Calculated properties

With HSE06, we obtain for CuAl2-type Cr2B (+2% uniaxial deformation along [001]) a density of states within about 0.2 eV of the Fermi level of 0.392 states/eV per atom, an energy relative to the unstrained cell of 4.957 meV/atom and a uniaxial stress, positive in tension of 8.232 GPa.
Calculations on Heusler Co2MnGe with TASK yield a density of states within about 0.2 eV of the Fermi level of 0.434 states/eV per atom, a mean Fermi velocity of 4.637 10⁵ m/s, a spin polarisation near the Fermi level of 8.55 % and a largest spin moment on one atom of 3.526 μB. In the lab, Co2MnGe (Fm-3m) shows an ordered moment of 3.25 μB (for Mn, XMCD).
Calculations on VCr2CoRh4 [I4/mmm] (at 1.5 GPa) with SOGGA11 yield a density of states within about 0.2 eV of the Fermi level of 1.183 states/eV per atom, a spin polarisation near the Fermi level of 28.78 % and a largest spin moment on one atom of 0.968 μB.
Calculations on TiNiAl4 [F222] with MS1 yield a density of states within about 0.2 eV of the Fermi level of 0.725 states/eV per atom.